DFT results

## AlBN2 in Pm
rMGGAC results
theoretical band gap: 2.2 eV

## Au1 Pd3 in I4/mmm, #139, on the lattice of AuCu3
BEEF-vdW results
theoretical band gap: 0.0 eV

## Ag2SnSb2 in R-3m
PBEsol results
theoretical band gap: 0.0 eV

## As2 Cs1 K1 Mg2 in P4mm, #99
LDA results
theoretical band gap: 1.1 eV

## Al1 Cu4 Ti1 in Cmmm, #65
HSE06 results
theoretical band gap: 0.0 eV

## Hf3RuGa2 in P4/mmm
HSE06 results
theoretical band gap: 0.0 eV

## Cd1 I6 Mg2 in C2/m, #12
r2SCAN+D4 results
theoretical band gap: 2.9 eV

## hcp Zn in P63/mmc, started as Cmcm
r2SCAN results
theoretical band gap: 0.0 eV
experiment: band gap = 0 eV (a metal, no gap)

## SrMg2Cu in R3m, on the lattice of SrMg2Pt
r2SCAN results
theoretical band gap: 0.0 eV

## Al1 O4 V1 in C2/m, #12
r2SCAN results
theoretical band gap: 2.7 eV

## ordered Ba0.5Sr0.5Au2 in P6/mmm, #191
HSE12 results
theoretical band gap: 0.0 eV

## Mg2Ti2Pd in I4/mmm
SCAN results
theoretical band gap: 0.0 eV

## Al1 Ga1 S4 Sr1 in P4/nbm, #125
r2SCAN results
theoretical band gap: 3.7 eV

## Ge2 Mg1 Pd1 Sr1 in I-4m2, #119, +4.5% shear strain between [100] and [001]
SCAN results
theoretical band gap: 0.0 eV

## thortveitite (Sc2Si2O7) in C2/m, at 6 GPa
HSE06 results
theoretical band gap: 6.5 eV

## Se2 Sn1 Te2 Zn3 in Amm2, #38
DD-r2SCANH results
theoretical band gap: 1.3 eV